{"formula": "MgZnSSe", "sg": "P3m1", "xc": "PET-MAD-S 1.6 (machine-learned potential)", "atomic volume [Å³/atom]": 22.8}
{"formula": "ScIn3N4", "sg": "Pm-3m", "xc": "PET-OMAD-S (machine-learned potential)", "atomic volume [Å³/atom]": 12.3}
{"formula": "SrCaTiSnO6", "sg": "I-4", "xc": "rigid-ion Morse (force field)", "atomic volume [Å³/atom]": 12.3}
{"formula": "AlIn2Ga3As6", "sg": "P31m", "xc": "SCAN", "atomic volume [Å³/atom]": 24.5}
{"formula": "WZ InP", "xc": "Vashishta (force field)", "atomic volume [Å³/atom]": 25.8, "measured": "InP (F-43m): volume = 25.03 Å³/atom (diffraction)"}
{"formula": "HfMoN2", "sg": "P-6m2", "xc": "PET-OMAD-S (machine-learned potential)", "atomic volume [Å³/atom]": 10.7}
{"formula": "InGa3AlP2As3", "sg": "Cm", "xc": "DFT (PBEsol)", "atomic volume [Å³/atom]": 22.7}
{"formula": "YScCu2", "sg": "P4/mmm", "xc": "PET-OMAD-S (machine-learned potential)", "atomic volume [Å³/atom]": 18.3}
{"formula": "In2SbP", "sg": "P-4m2", "xc": "DFT (PBE)", "atomic volume [Å³/atom]": 31.2}
{"formula": "LaPt2GeSi", "sg": "P4/nmm", "xc": "MACE-MPA-0 (machine-learned potential)", "atomic volume [Å³/atom]": 19.2}
{"formula": "Sn3Ge3Si4", "sg": "Cm", "xc": "PET-MAD-S 1.6 (machine-learned potential)", "atomic volume [Å³/atom]": 25.2}
{"formula": "CsRbHfF6", "sg": "P3m1", "xc": "DFT (PBE)", "atomic volume [Å³/atom]": 19.7}